Computed values

Compound  Space group  System  experiment  Theory  Remark  Result
CN  #58  uniaxial [010] strain of +1%  -  optB88-vdW  -  V/N 6.3 Å3/atom
RuTaLiSi  #216  -  -  WC  -  calculated bandgap energy 0.53 eV
Zr2RhZn  Fm-3m  -  -  HSE06 hybrid DFT  -  calculated bandgap energy 0.00 eV
GeSi$_{2}$  #74  uniaxial [010] strain of -1%  -  DFT (PBEsol)  -  minimum optical phonon frequency ω$_{min}$ at the Γ point (imaginary modes negative) 96.51 cm⁻¹; mean κ$_{lat}$ (T = 300 K) 46.95 W/(m·K); lattice thermal conductivity (κ$_{xx}$ + κ$_{yy}$ + κ$_{zz}$)/3 at 300 K with one isotope per element 51.90 W/(m·K)
Cs$_{4}$Si$_{2}$As$_{3}$P  #8  -  -  HSE06 hybrid DFT  -  V/N 35.7 Å3/atom
CsSbCl6  R-3  +2.4% biaxial strain in the (0001) plane  -  PET-OMat-S (machine-learned potential)  -  E(ε) − E(0) 0.697 meV per atom; half-trace of the in-plane stress tensor (compression negative) 0.142 GPa
WTi$_{2}$  #139  -  -  r2SCAN meta-GGA  without LO-TO splitting  highest Γ-point phonon frequency 280 cm⁻¹
Al$_{3}$Pt$_{2}$  #164  -  -  HSE06 hybrid DFT  -  DOS within ~0.2 eV of E$_{F}$ 0.158 states/eV per atom
chalcopyrite AlCuS$_{2}$  -  biaxial ε$_{∥}$ = +3%, (110) plane  unstrained AlCuS2 (I-42d): volume = 18.38 Å³/atom (diffraction)  DFT-LDA  -  V/N 18.2 Å3/atom
TiSi$_{3}$C$_{4}$  #25  biaxially strained by +1% in the (001) plane, cell otherwise fixed  -  DFT-LDA  -  calculated minimum vertical band gap 1.494 eV
Zn$_{3}$CdSe$_{2}$Te$_{2}$  #160  uniaxial [11$\bar{2}$0] strain of +0.75%  -  Stillinger-Weber (force field)  -  minimum optical phonon frequency ω$_{min}$ at the Γ point (imaginary modes negative) 44.25 cm⁻¹
CoPtCu10  C2/m  at 1.5 GPa  -  MACE-MPA-0 (machine-learned potential)  -  V/N 12.2 Å3/atom
In4GaP4As  I-4m2  -  -  HSE06 hybrid DFT  -  minimum optical phonon frequency ω$_{min}$ at the Γ point (imaginary modes negative) 51.08 cm⁻¹
Pt$_{2}$V  #63  -  Pt2V (Immm): formation enthalpy = -111.6 kJ/mol (direct synthesis calorimetry at 1473 K)  HSE06 hybrid DFT  -  E$_{f}$ -0.58 eV atom⁻¹
ZnCdTl$_{2}$F$_{6}$  #123  -  -  optB88-vdW  -  Hill-averaged shear modulus G$_{H}$ 27.60 GPa; modulus of elasticity (Hill average) 74.16 GPa; elastic stiffness coefficient c$_{11}$ 136.2 GPa; elastic stiffness coefficient c$_{12}$ 52.07 GPa; elastic stiffness coefficient c$_{13}$ 50.36 GPa
NbTiSe$_{4}$  #10  -  -  r2SCAN+rVV10  -  calculated bandgap energy 0.00 eV